DFT (r2SCAN) gives orthorhombic Cr<sub>2</sub>B<sub>3</sub> [Cmcm, #63] a volume of 8.0 Å³/atom. In the lab, it shows a volume of 8.10 Å³/atom (diffraction).